## monoclinic Cd2Ge2AsP3 in C2
r²SCAN results
density ρ: 4.83 g/cm3
decomposition energy (negative if stable): 3 meV/atom
cohesive energy per atom: 3.03 eV atom⁻¹

## Ba2Ga6Sn9Sb2 in F-43m, (311) surface
r2SCAN+rVV10 results
remark: may be polar
surface energy σ: 0.69 J/m²

## orthorhombic Mg3TeO6 in Pna2_1
r2SCAN+U, scaled to measurement results
r2SCAN+U-derived photon energy of Mn(II) emission: 1.59 eV

## triclinic Bi6As10O23 in P1
r2SCAN+rVV10 results
elastic shear modulus: 20 GPa
Young's modulus (Y): 48 GPa

## orthorhombic BeSiN2 in Pmc2_1
a search for surface states (r2SCAN) results
computed portion of the bandgap spanned by surface states: 0.28 eV
computed energy by which filled surface states extend into the bandgap: 0.06 eV
computed in-gap extent of unoccupied surface states below the bulk CBM: 0.22 eV

## BaLa23V7BO48 in Pm
HSE06 results
density ρ: 5.85 g/cm3
decomposition energy (negative if stable): 72 meV/atom

## cubic NaAg3HfTe4 in P-43m
r²SCAN results
clamped-ion permittivity ε∞ computed with the r2SCAN functional: 5.88

## monoclinic Cu6Sn2SiS9 in C2
HSE06 results
computed electronic band gap: 0.98 eV

## cubic Hf4Ga3(411) surface in I-43d
r²SCAN results
surface energy σ: 1.92 J/m²

## tetragonal MoMn2FeSn8 in P422
r²SCAN results
elastic shear modulus: 46 GPa
Young's modulus (Y): 113 GPa

## Al3AsS3 in C2221
r2SCAN+rVV10 results
formation energy: -1.03 eV atom⁻¹

## rhombohedral Mg3Hf4Co4Cu3Sb7(3-1-21) surface in R3, treated as non-magnetic
r²SCAN results
remark: may be polar
surface energy σ: 1.52 J/m²

## CsKAl2Si2 in P4mm, (001) surface
RPBE results
remark: relaxed again to a c axis 22% longer than its try's
RPBE ΔE_ads(*H): 0.19 eV
E_ads of OH (RPBE): -0.34 eV
H adsorption energy minus OH adsorption energy (RPBE): 0.53 eV

## orthorhombic YNiAl(101) surface in Pnma
RPBE results
remark: on (101), next to Al, Ni and Y
RPBE energy of N2 fragments coadsorbed on neighboring sites: -1.77 eV

## cubic CsH in Pm-3m, atoms: as cut
G0W0 from r2SCAN results
computed Eg (G0W0): 4.90 eV
experiment: CsH (Fm-3m): band gap 4.4 eV (at zero pressure)

## monoclinic Li31MnO8SeCl15 in P2
r²SCAN results
remark: the magnetic order is undecided
site magnetic moment (max.): 3.94 Bohr magnetons
magnetic polarization J: 0.08 T
FM stabilisation energy against the most favourable competing order: 0.0 meV per magnetic atom

## tetragonal Rb2Nb5O8(001) surface in P4/mmm
r²SCAN results
electron work function: 1.98 eV

## GdSiPN4 in I-4
HSE06 results
computed electronic band gap: 5.00 eV

## AgCu2NbTe4 in P-42m, interstitial H
the study of a defect (r2SCAN+rVV10, against HSE06's band edges) results
formation energy of the defect with the Fermi level at mid-gap, under growth conditions that favour it: 1.92 eV

## orthorhombic Na2PdSe2 in Cmc2_1
r2SCAN+rVV10 results
formation energy: -0.94 eV atom⁻¹

## rhombohedral V12WN3 in R-3
r²SCAN results
computed electronic band gap: 0.00 eV

## hexagonal La4Cu3Si3Br in P-6m2
r²SCAN results
density ρ: 5.89 g/cm3
cohesive energy per atom: 4.76 eV atom⁻¹
density of states at the Fermi energy: 0.663 per eV per atom

## monoclinic TiV5C3 in C2/m
r2SCAN+rVV10 results
remark: 36% if the elements aren't told apart
surface area fraction of the dominant form on the equilibrium crystal shape: 18 %

## RbSbS2 in C2/c
r2SCAN+rVV10 results
volume: 31.6 Å³ per atom
experiment: RbSbS2 (P1): volume 29.52 Å³/atom (diffraction)